DFT results

Cd2SSe (R3m, No. 160), biaxial ε∥ = -2%, (0001) plane by Stillinger-Weber (force field) => average volume per atom 25.5 Å^3/atom
TiWSi4 (F222, No. 22) by MACE-MPA-0 (machine-learned potential) => average volume per atom 13.7 Å^3/atom
InAlO3 (R3c), +2% biaxial strain in the (0001) plane by MACE-MPA-0 (machine-learned potential) => average volume per atom 10.8 Å^3/atom
ScYN2 (C2/m, No. 12) by DFT (PBEsol) => average volume per atom 12.8 Å^3/atom
NiBr2 (R-3m, No. 166), biaxial ε∥ = +0.8%, (0001) plane by r2SCAN+rVV10 => average volume per atom 23.6 Å^3/atom [measured: unstrained NiBr2 (R-3m): volume = 24.21 Å³/atom (diffraction)]
NaLaZr2O6 (Pmma) by r2SCAN meta-GGA => average volume per atom 13.5 Å^3/atom
PtH4 (I4_1md, No. 109), biaxial ε∥ = -1%, (001) plane by PET-OMAD-S (machine-learned potential) => average volume per atom 7.9 Å^3/atom
In2GaAlS6 (Cm, No. 8) by MACE-MPA-0 (machine-learned potential) => average volume per atom 21.7 Å^3/atom
BaTiS3 (P4mm, No. 99) by DFT-LDA (remark: doubtful) => average volume per atom 21.0 Å^3/atom [measured: BaTiS3 (P63/mmc): volume = 22.92 Å³/atom (diffraction)]
SnGe2Se3 (P-3m1, No. 164), biaxial ε∥ = +1%, (0001) plane by AM05 => average volume per atom 23.4 Å^3/atom
SbGa2PAs2 (Imm2, No. 44) by DFT (PBEsol) => average volume per atom 25.8 Å^3/atom
GeZrO3 (Pm-3m) by vdW-DF-cx => average volume per atom 13.8 Å^3/atom